## dicobalt silicide (Co$_2$Si) (space group P6$_3$/mmc)
PBEsol results
ΔE$_f$: -0.46 eV/atom
expt.: Co2Si (Pnma): formation enthalpy = -123 kJ/mol (powder, 298 K, Knudsen effusion mass spectrometry)

## K2CaC2O6 (space group R-3m), +3% uniaxial strain along [1-100]
HSE06@PBE results
calculated E$_{gap}$: 6.43 eV

## cubic perovskite PbSnO3 (space group Pm-3m)
SevenNet-0 (machine-learned potential) results
ΔE$_f$: -1.40 eV/atom

## cubic antiperovskite Ca$_3$PbO, +1% [110] uniaxial strain
PBEsol results
minimum optical phonon frequency ω$_{min}$ at the Γ point (imaginary modes negative): 99.71 cm-1

## half-Heusler HfPtGe
HSEsol results
calculated E$_{gap}$: 1.48 eV

## CuAu-ordered InGaSb2 (space group P-4m2), +1% uniaxial strain along [110]
PBEsol results
lattice parameter a: 4.482 angstrom
lattice constant c: 6.305 angstrom
D$_{calc}$: 5.614 g/cc
mean nearest-neighbor separation: 2.710 angstrom
min. Sb–1NN distance: 2.679 angstrom
longest Sb–X distance (X = first-shell neighbor): 2.803 angstrom

## thallium indium chloride (Tl$_2$InCl$_3$) (space group Cmmm), at the lattice parameters of Tl$_2$InBr$_3$
HSE06@PBE results
calculated E$_g$^dir: 2.428 eV

## rocksalt zirconium mononitride
AM05 results
mean density of states in a window of roughly ±0.2 eV centred on E$_F$: 0.323 states/eV per atom
⟨v$_F$⟩: 10.51 10⁵ m/s

## hafnium tantalum carbide (HfTaC$_2$) (space group R$\bar{3}$m), +2.4% [1$\bar{1}$00] uniaxial strain
PET-OMAD-S (machine-learned potential) results
volume per atom: 11.6 Å^3/atom

## ordered Ta$_{0.25}$Nb$_{0.75}$P (space group C2)
PBEsol results
min. Nb–1NN distance: 2.512 angstrom
longest Nb–X distance (X = first-shell neighbor): 2.525 angstrom

## cadmium aluminum indium oxide (Cd$_2$AlIn$_3$O$_8$) (space group R$\bar{3}$m), under biaxial strain of +2.4% in the (0001) plane
PBE results
remark: doubtful
hole eff. mass (directional harmonic avg.): 1.738 m₀
strain energy: 11.48 meV atom⁻¹

## aluminum gallium nitride (AlGa$_2$N$_3$) (space group P3m1)
LDA results
volume per atom: 10.8 Å^3/atom

## 8H-ZnS (space group P63mc), -1.5% biaxial strain in the (10-10) plane, other dimensions held
PBE results
mean nearest-neighbor separation: 2.330 angstrom
min. S–1NN distance: 2.328 angstrom
longest S–X distance (X = first-shell neighbor): 2.337 angstrom

## Sn3N4 (space group P31c)
r2SCAN results
remark: doubtful
hole eff. mass (directional harmonic avg.): 1.518 m₀

## Bi$_2$Se$_2$ICl (space group Pmn2$_1$)
LDA results
hole eff. mass (directional harmonic avg.): 0.759 m₀

## tantalum vanadium nitride (Ta$_4$VN$_5$) (space group P$\bar{6}$m2)
PBEsol results
ΔE$_f$: -1.34 eV/atom

## tripotassium antimonide (K$_3$Sb) (space group P6$_3$/mmc)
GLLB-SC results
remark: doubtful
hole eff. mass (directional harmonic avg.): 2.094 m₀

## gallium scandium nitride (Ga$_5$ScN$_6$) (space group R3)
GFN1-xTB (tight binding) results
volume per atom: 12.3 Å^3/atom

## CoGa2 (space group P4/mmm)
PBE results
mean density of states in a window of roughly ±0.2 eV centred on E$_F$: 0.448 states/eV per atom
⟨v$_F$⟩: 5.059 10⁵ m/s
arithmetic mean of the Voigt and Reuss shear moduli: 55.72 GPa
modulus of elasticity (Hill average): 144.0 GPa
second-order elastic constant C$_{11}$: 195.0 GPa
second-order elastic constant C$_{12}$: 44.79 GPa

## barium calcium gallium oxide (BaCaGa$_4$O$_8$) (space group Imm2), ε$_{biax}$ = +2% in the (001) plane, all other strains zero
PET-OMAD-S (machine-learned potential) results
strain energy: 6.525 meV atom⁻¹
average in-plane stress (tensile positive): 3.544 GPa

## B2 LaAg
r2SCAN results
second-order elastic constant C$_{44}$: 22.84 GPa
Poisson's ratio (Voigt–Reuss–Hill average): 0.343
polycrystalline longitudinal elastic wave velocity v$_l$: 3.314 km s⁻¹
polycrystalline shear wave velocity: 1.621 km s⁻¹
Θ$_D$ (elastic): 179.0 K
expt.: C44 = 20.9 GPa (270 K, elastic constant measurement), Debye temperature = 125 K (cubic, calorimetric)

## Ru$_2$Co$_2$Cu$_3$Al$_7$ intermetallic (space group P4mm), under biaxial strain of +1.6% in the (001) plane
PBE results
calculated E$_{gap}$: 0.00 eV

## Au$_3$Ni$_3$Sn$_2$ intermetallic (space group P$\bar{6}$m2)
PBEsol results
remark: doubtful
mean nearest-neighbor separation: 2.688 angstrom

## TiW intermetallic (space group Cmmm)
CHGNet 0.3.0 (machine-learned potential) results
volume per atom: 16.2 Å^3/atom

## CaNi4O8 (space group R-3m), -2.4% biaxial strain in the (0001) plane
LDA results
calculated E$_{gap}$: 0.00 eV

## titanium molybdenum silicide (TiMoSi$_4$) (space group Amm2), under biaxial strain of +3% in the (001) plane
PET-MAD-S 1.6 (machine-learned potential) results
strain energy: 23.94 meV atom⁻¹
average in-plane stress (tensile positive): 9.178 GPa

## MoAsI (space group Pnma), external pressure of 4 GPa
LDA results
volume per atom: 20.7 Å^3/atom

## Ti2Ni2Cu2Al9 (space group P3m1), +2.25% shear strain between [0001] and [11-20]
r2SCAN results
mean density of states in a window of roughly ±0.4 eV centred on E$_F$: 0.447 states/eV per atom
strain energy: 1.658 meV atom⁻¹
stress in shear: 1.530 GPa

## Li2TaPO6 (space group R3)
PBE results
hole eff. mass (directional harmonic avg.): 2.600 m₀
arithmetic mean of the Voigt and Reuss shear moduli: 128.4 GPa
modulus of elasticity (Hill average): 309.1 GPa
second-order elastic constant C$_{11}$: 330.8 GPa
second-order elastic constant C$_{12}$: 53.97 GPa

## R-niobia, under biaxial strain of +2% in the (001) plane
HSE06@PBE results
remark: doubtful: the result may owe much to the strain of another method's geometry
calculated E$_g$^dir: 4.789 eV
expt.: unstrained Nb2O5 (orthorhombic, Pbam): band gap = 3.5 eV

## barium lead titanium oxide (BaPbTi$_2$O$_6$) (space group Pmm2)
PBEsol results
remark: doubtful
CBM effective mass: 0.68 m₀

## Sb$_3$AlN$_3$As (space group P3m1)
r2SCAN results
remark: doubtful
mean density of states in a window of roughly ±0.2 eV centred on E$_F$: 0.290 states/eV per atom